Simulation summary

PBE run on n = 2 Ruddlesden–Popper Sr3Ti2O7, under biaxial strain of -2% in the (001) plane finished: V/N = 12.9 Å3/atom [experiment: unstrained Sr3Ti2O7 (I4/mmm): volume 12.92 Å³/atom (diffraction)]
PBEsol run on hexagonal WO3 in P6/mmm finished: C33 = 596.3 GPa, C44 = 60.48 GPa
SevenNet-l3i5 (machine-learned potential) run on PbTiO3 in Amm2, under biaxial strain of +1.5% in the (001) plane finished: strain energy per atom = 4.907 meV per atom, average in-plane stress (tensile positive) = 3.926 GPa
optB88-vdW run on Sn3PbS2Se2, atomically thin sheet (remark: doubtful) finished: ionization potential = 4.55 eV
r2SCAN run on AlIn2N3 in P-3m1 finished: V/N = 11.2 Å3/atom
PBE run on K2MgSnF6 in Fm-3m, 5 GPa finished: density ρ = 3.585 g/cc, mean nearest-neighbour distance = 2.206 Å, avg. NN distance at the Sn site (4 neighbors) = 2.307 Å
PBE run on hexagonal close-packed V (remark: doubtful) finished: average Fermi velocity = 3.092 10⁵ m/s
r2SCAN run on Hg3S2Te in P3m1 finished: enthalpy of formation = -0.18 eV atom⁻¹